{"compound": "InSc2BN4", "space_group": "Cm", "system": "-1.5% biaxial strain in the (010) plane", "method": "r2SCANh", "computed direct gap Eg,dir [eV]": 1.956}
{"compound": "RbLaS2", "space_group": "R-3m", "system": "+2.4% biaxial strain in the (10-10) plane, other dimensions held", "method": "HSE06@PBE", "computed direct gap Eg,dir [eV]": 3.872}
{"compound": "Ag6GaSb", "space_group": "P-6m2", "method": "GGA-PBE", "V/N [Å^3/atom]": 19}
{"compound": "Al3PtCoRu", "space_group": "P4mm", "method": "GGA-PBE", "ρ_calc [g/cm3]": 9.079, "mean nearest-neighbour distance [angstrom]": 2.548, "lattice parameter along the a axis [angstrom]": 3.017, "lattice constant c [angstrom]": 8.761, "mean Ru-site bond distance (CN = 14) [angstrom]": 2.747}
{"compound": "CeOSe", "space_group": "F-43m", "method": "HSE", "computed direct gap Eg,dir [eV]": 2.253}
{"compound": "ordered Ba0.5Sr0.5Hf0.5Ti0.5O3", "space_group": "Pmmm", "system": "-0.5% isotropic strain within the (001) plane", "method": "PET-MAD-S 1.6+D3(BJ) (machine-learned potential)", "V/N [Å^3/atom]": 13}
{"compound": "Ga2Al2As3Bi", "space_group": "Pm", "system": "ε_[100] = -1%, uniaxial", "method": "RPBE", "energy relative to the unstrained structure [meV per atom]": 0.697, "uniaxial normal stress (compression negative) [GPa]": -0.836}
{"compound": "rock-salt HfC", "space_group": "Fm-3m", "experiment": "bulk modulus 242 GPa (B1 NaCl, 298 K)", "method": "GGA-PBE", "bulk modulus K [GPa]": 241}
{"compound": "rock-salt ScS", "space_group": "Fm-3m", "system": "+3% isotropic strain within the (111) plane", "method": "GGA-PBE", "average DOS within approximately ±0.2 eV of the Fermi level [states/eV per atom]": 0.546, "Fermi velocity averaged over the Fermi surface [10⁵ m/s]": 6.864, "energy relative to the unstrained structure [meV per atom]": 12.93, "mean biaxial stress (tension positive) [GPa]": 4.009}
{"compound": "NiCoSi4", "space_group": "P4/mmm", "system": "biaxially strained by +3% in the (001) plane, cell otherwise fixed", "method": "GGA-PBEsol", "average DOS within approximately ±0.2 eV of the Fermi level [states/eV per atom]": 0.201, "mean biaxial stress (tension positive) [GPa]": 9.935}
{"compound": "ordered Ca0.5Sr0.5ZrO3", "space_group": "P4/mmm", "method": "SevenNet-l3i5 (machine-learned potential)", "remark": "without LO-TO splitting", "ω_max(Γ) [cm^-1]": 818}
{"compound": "GeZr2TiO8", "space_group": "Pmm2", "method": "MACE-MPA-0 (machine-learned potential)", "ΔHf [eV/atom]": -2.8}
{"compound": "Al2GaAs3", "space_group": "P3m1", "system": "+2.4% isotropic strain within the (0001) plane", "method": "WC", "V/N [Å^3/atom]": 24}
{"compound": "SnTi3O8", "space_group": "R-3", "method": "TPSS", "remark": "doubtful: it includes the strain energy of another functional's geometry", "ΔHf [eV/atom]": -2.6}
{"compound": "GaYN2", "space_group": "R-3m", "method": "PET-MAD-S 1.6 (machine-learned potential)", "G_Hill [GPa]": 60.12, "aggregate Young's modulus Y (VRH) [GPa]": 162.7, "single-crystal elastic constant C11 [GPa]": 327.2, "single-crystal elastic constant C12 [GPa]": 138.6, "single-crystal elastic constant C13 [GPa]": 94.21, "single-crystal elastic constant C33 [GPa]": 351.1}
{"compound": "MoTe2", "system": "sheet", "method": "Stillinger-Weber (force field)", "average two-dimensional elastic modulus E2D [N/m]": 80.37}
{"compound": "ordered Si0.5Ge0.5", "space_group": "Cm", "method": "GGA-PBE", "V/N [Å^3/atom]": 22}
{"compound": "ordered As2Se1.5S1.5", "system": "sheet", "method": "GGA-PBEsol", "remark": "doubtful: it relaxed to a cell whose proportions differ from the given one's by over 8%", "E_vac − E_VBM [eV]": 5.4}
{"compound": "face-centered cubic Li", "system": "+1% isotropic strain within the (111) plane", "method": "MEAM (force field)", "energy relative to the unstrained structure [meV per atom]": 0.375, "mean biaxial stress (tension positive) [GPa]": 0.277}
{"compound": "ordered Cd0.5Zn0.5S0.5Se0.5", "space_group": "P3m1", "experiment": "Cd0.5Zn0.5S0.5Se0.5 (wurtzite, P63mc): band gap 2.45 eV (film, 300 K, optical transmission)", "method": "PBE0", "computed direct gap Eg,dir [eV]": 2.395}
{"compound": "WO3", "space_group": "Pm-3m", "method": "GGA-PBEsol", "remark": "doubtful", "lowest optical phonon frequency at Γ (imaginary shown as negative) [cm^-1]": -300.3}
{"compound": "ordered Hf0.25Zr0.5Ti0.25O2", "space_group": "Pm", "system": "+2.4% isotropic strain within the (001) plane", "method": "GGA-PBEsol", "remark": "doubtful", "harmonic average of the effective mass of holes over crystal directions [m_0]": 1.665}
{"compound": "β-Mg3As2", "space_group": "P-3m1", "method": "GGA-PBEsol", "harmonic average of the effective mass of holes over crystal directions [m_0]": 0.166, "G_Hill [GPa]": 26.00, "aggregate Young's modulus Y (VRH) [GPa]": 67.68, "single-crystal elastic constant C11 [GPa]": 101.7, "single-crystal elastic constant C12 [GPa]": 48.66}
{"compound": "Te2Ta2O9", "space_group": "Fdd2", "system": "same cell size and shape as Te2V2O9", "method": "HSE", "computed direct gap Eg,dir [eV]": 4.321}
{"compound": "SnPbBa2O6", "space_group": "Fm-3m", "system": "pressure: 6 GPa", "method": "r²SCAN", "lattice parameter along the a axis [angstrom]": 8.318, "ρ_calc [g/cm3]": 8.038, "mean nearest-neighbour distance [angstrom]": 2.225, "mean Pb-site bond distance (CN = 6) [angstrom]": 2.125}
{"compound": "PtFe5", "space_group": "P-3m1", "method": "MACE-MPA-0 (machine-learned potential)", "ΔHf [eV/atom]": 0.1}
{"compound": "VSe2", "system": "sheet, +2% biaxial strain in its plane", "method": "GGA-PBEsol", "electron affinity (EA) [eV]": 5.5}
{"compound": "AgCuGa2Se4", "space_group": "I-4", "system": "-1% biaxial strain in the (001) plane", "method": "GGA-PBEsol", "V/N [Å^3/atom]": 23}
{"compound": "GeSi13", "space_group": "R3m", "system": "+3.6% isotropic strain within the (0001) plane", "method": "GFN1-xTB (tight binding)", "computed direct gap Eg,dir [eV]": 0.927}
{"compound": "Ta3Hf3C4Ge2", "space_group": "P3m1", "method": "rev-vdW-DF2", "computed band-gap energy [eV]": 0.0}
{"compound": "Ga2TeSe", "space_group": "P63mc", "system": "+3% biaxial strain in the (0001) plane", "method": "PBE+D3(BJ)", "lattice parameter along the a axis [angstrom]": 4.052, "lattice constant c [angstrom]": 15.96, "ρ_calc [g/cm3]": 5.063, "mean nearest-neighbour distance [angstrom]": 2.534, "minimum first-shell distance around Se [angstrom]": 2.564, "largest Se–ligand distance in the first coordination shell [angstrom]": 2.564}
{"compound": "ordered SnGe1.5Si0.5N4", "space_group": "C2", "system": "+3.6% isotropic strain within the (001) plane", "method": "MACE-MPA-0+D3(BJ) (machine-learned potential)", "energy relative to the unstrained structure [meV per atom]": 30.39, "mean biaxial stress (tension positive) [GPa]": 10.47}